Task: estimate the HSE06 hybrid DFT result for Al substituting for Ga (site 1 of 2) in Mg3Ga2Si3N8 (P-4) (1 in 4).
Answer: computed widest DOS gap near the Fermi level E$_F$ 4.169 eV and computed HOMO-LUMO gap 4.169 eV

Task: estimate the HSE06 hybrid DFT result for Se at the P position (Se$_\text{P}$) in tetragonal InGa$_2$AlP$_4$ (I$\bar{4}$, No. 82) (site fraction 1/16).
Answer: computed widest DOS gap near the Fermi level E$_F$ 2.016 eV and computed HOMO-LUMO gap 0.000 eV

Task: estimate the revPBE0 result for Bi at the Sb position (Bi$_\text{Sb}$) in monoclinic In$_3$AlP$_3$Sb (Pm, No. 6) (site fraction 1/4).
Answer: computed widest DOS gap near the Fermi level E$_F$ 1.101 eV and computed HOMO-LUMO gap 1.101 eV

Q: What does HSE06 hybrid DFT give for Rb4KH5 (R-3m)?
A: The computed widest DOS gap near the Fermi level E$_F$ is 3.977 eV and the computed HOMO-LUMO gap is 3.977 eV.

Q: What does AM05 give for P at the N position (P$_\text{N}$) (site 1 of 3) in orthorhombic BaSr$_2$MoN$_4$ (Pmn2$_1$, No. 31) (site fraction 1/16)?
A: The computed widest DOS gap near the Fermi level E$_F$ is 1.960 eV and the computed HOMO-LUMO gap is 1.960 eV.

Q: What does DD-RSH-CAM give for tetragonal Cs$_3$RbBr$_4$ (I4/mmm, No. 139)?
A: The computed widest DOS gap near the Fermi level E$_F$ is 7.635 eV and the computed HOMO-LUMO gap is 7.635 eV.

Q: What does HSE06 hybrid DFT give for Ge substituting for Al (next to 4 P) in Al4P3As (Pmm2) (1 in 16) (remark: doubtful: a missing or small moment may come from starting with too little spin, or none)?
A: The computed widest DOS gap near the Fermi level E$_F$ is 1.944 eV, the computed HOMO-LUMO gap is 0.000 eV, the total spin magnetic moment of the cell is 0.000 Bohr magnetons and the maximum local spin moment is 0.000 Bohr magnetons.

Task: estimate the HISS result for rhombohedral RbInBiH (R3m, No. 160).
Answer: computed widest DOS gap near the Fermi level E$_F$ 0.617 eV and computed HOMO-LUMO gap 0.617 eV

Q: What does DD-r2SCANH give for neutral Rb on the Cs site (Rb$_\text{Cs}$) in hexagonal CsRbLa$_2$O$_4$ (P$\bar{6}$m2, No. 187) (periodic cell with 32 atoms)?
A: The computed widest DOS gap near the Fermi level E$_F$ is 5.629 eV and the computed HOMO-LUMO gap is 5.629 eV.

Q: What does r2SCAN meta-GGA give for trigonal BaSbAsO$_6$ (P312, No. 149)?
A: The computed widest DOS gap near the Fermi level E$_F$ is 3.895 eV and the computed HOMO-LUMO gap is 3.895 eV.

Task: estimate the BEEF-vdW result for Zr5S2Se8 (P-1).
Answer: computed widest DOS gap near the Fermi level E$_F$ 0.445 eV and computed HOMO-LUMO gap 0.445 eV

Task: estimate the HISS result for rhombohedral MnV$_2$ZrO$_6$ (R3, No. 146) (remark: doubtful).
Answer: computed widest DOS gap near the Fermi level E$_F$ 3.571 eV

Q: What does HSE06 hybrid DFT give for Ca3VN3 (Cmcm)?
A: The computed widest DOS gap near the Fermi level E$_F$ is 1.882 eV and the computed HOMO-LUMO gap is 1.882 eV.

Task: estimate the HSE06 hybrid DFT result for cubic AlVO$_4$ (F$\bar{4}$3m, No. 216).
Answer: computed widest DOS gap near the Fermi level E$_F$ 5.056 eV and computed HOMO-LUMO gap 5.056 eV

Q: What does r2SCAN meta-GGA give for P at the O position (P$_\text{O}$) (site 2 of 3) in orthorhombic NaLi$_2$AsO$_4$ (Pmn2$_1$, No. 31) (site fraction 1/16)?
A: The computed widest DOS gap near the Fermi level E$_F$ is 1.823 eV and the computed HOMO-LUMO gap is 0.941 eV.

Task: estimate the HSE06 hybrid DFT result for Se at the Cl position (Se$_\text{Cl}$) in monoclinic Rb$_4$AuI$_2$Cl (P2/m, No. 10) (site fraction 1/4).
Answer: computed widest DOS gap near the Fermi level E$_F$ 2.387 eV, computed HOMO-LUMO gap 1.428 eV and total spin magnetic moment of the cell 1 Bohr magnetons

Task: estimate the GGA-PBEsol result for Au at the Ag position (Au$_\text{Ag}$) (site 1 of 2) in tetragonal Ag$_2$CuAsS$_4$ (I$\bar{4}$, No. 82) (site fraction 1/8).
Answer: computed widest DOS gap near the Fermi level E$_F$ 0.534 eV and computed HOMO-LUMO gap 0.000 eV

Task: estimate the SOGGA result for monoclinic Ti$_5$Pt$_3$Ni$_2$Ge$_5$ (C2, No. 5).
Answer: computed widest DOS gap near the Fermi level E$_F$ 0.672 eV and computed HOMO-LUMO gap 0.672 eV

Q: What does r2SCAN+rVV10 give for Sb at the Sn position (Sb$_\text{Sn}$) in monoclinic K$_2$SnHfSe$_4$ (P2/m, No. 10) (site fraction 1/4)?
A: The computed widest DOS gap near the Fermi level E$_F$ is 0.550 eV and the computed HOMO-LUMO gap is 0.000 eV.

Q: What does r2SCAN-L give for tetragonal Ga$_2$Te$_5$ (I4/m, No. 87)?
A: The computed widest DOS gap near the Fermi level E$_F$ is 1.219 eV and the computed HOMO-LUMO gap is 1.219 eV.
In experiments on Ga2Te5 (I4/m), the smallest direct gap is 1.36 eV (film, optical absorption corrected for scattering).

Q: What does HSE03 give for N substituting for O (5-fold site) in Na2UO4 (Pbam) (6.25% N)?
A: The computed widest DOS gap near the Fermi level E$_F$ is 1.807 eV, the computed HOMO-LUMO gap is 1.620 eV, the total spin magnetic moment of the cell is 1 Bohr magnetons and the maximum local spin moment is 0.387 Bohr magnetons.

Task: estimate the r2SCAN meta-GGA result for Ag at the Cu position (Ag$_\text{Cu}$) in tetragonal Mg$_2$CuGaS$_4$ (I$\bar{4}$2m, No. 121) (site fraction 1/5).
Answer: computed widest DOS gap near the Fermi level E$_F$ 2.066 eV and computed HOMO-LUMO gap 2.066 eV

Task: estimate the PBE0 result for N at the O position (N$_\text{O}$) in tetragonal BeCdO$_2$ (I$\bar{4}$2d, No. 122) (5% N doping).
Answer: computed widest DOS gap near the Fermi level E$_F$ 2.778 eV, computed HOMO-LUMO gap 2.778 eV, total spin magnetic moment of the cell 1 Bohr magnetons and maximum local spin moment 0.556 Bohr magnetons

Q: What does HSE06 hybrid DFT give for Ge substituting for O (next to 3 Nb) in B-Nb2O5 (C2/c) (1 in 20)?
A: The computed widest DOS gap near the Fermi level E$_F$ is 2.405 eV and the computed HOMO-LUMO gap is 1.091 eV.
As measured, undoped Nb2O5 (U3O8 type) has a band gap of 3.3 eV.